Calculated properties

crystal	space group	experiment	method	remark	calculated bandgap [eV]
AcMn₂PaO₈	I4̄, #82	-	HSE06	-	2.73
CaMgSn₂	P4/mmm, #123	-	r2SCAN	-	0.00
Mn₅VO₁₂	C2/m, #12	-	HSE06	-	2.45
RbNpVCl₆	P3̄1c, #163	-	HSE06	-	3.78
C₂H₁₂N₂O₇P₂	P1̄, #2	-	HSE06	-	7.54
Tl3(CO3)F	P63/m	-	HSE06	-	3.57
Tl₂RhF₅	C2/c, #15	-	HSE06	-	2.94
TlNiPtO₄	Imma, #74	-	HSE06	-	0.00
Cs3Y3PuS8	R-3m	-	r2SCAN+rVV10	-	0.84
Gd2BiAuO6	P-1	-	HSE06	-	1.71
PbFCl-type LaSeF	P4/nmm	band gap 2.2 eV	HSE06	-	1.99
BaCoZn₃	Pm3̄m, #221	-	r2SCAN	-	0.00
Fr2LiCrF6	P-3m1	-	HSE06	-	5.99
CdZnTeSe	R3m, #160	-	HSE06	-	0.81
C₄H₁₀N₂O₁₀Zn	C2/c, #15	-	HSE06	-	5.46
BiBSe3O9	P21/c	-	r2SCAN	-	3.86
Ba₂CrSnO₆	I4/mmm, #139	-	HSE06	-	2.15
LiAlSe₂	Pna2₁, #33	band gap 3.6 eV (powder, optical band gap)	HSE06	-	4.17
double perovskite Gd₂MgTiO₆	-	-	HSE06	-	5.01
K₂LiBe₂F₇	P4̄2₁m, #113	-	HSE06	-	9.51
double perovskite Cs₂CuSbBr₆	-	-	r2SCAN+rVV10	-	0.47
HfSnCl6	P-31c	-	HSE06	-	4.17
α-Sm₂Mo₃O₁₂	-	-	HSE06	4f levels left out	4.77
Mg3Sb2	C2/m	Mg3Sb2 (P-3m1): band gap 0.82 eV (0 K)	HSE06	-	0.85
HgAlSeBr	P3m1, #156	-	HSE06	-	2.24
Rb₂BaP₂O₇	R32, #155	-	HSE06	-	5.96
ZrNbO₄	P2₁/c, #14	-	HSE06	-	1.13
Nb₉Co₄Ge	I4/mcm, #140	-	r2SCAN	-	0.00
Sn₄OF₆	P2₁2₁2₁, #19	-	HSE06	-	3.95
Cs₂PaSI₅	I4mm, #107	-	HSE06	-	2.88
CsClO₃	R3m, #160	-	HSE06	-	6.99
Ag₂Zn₃Ga₈	Cmmm, #65	-	r2SCAN	-	0.00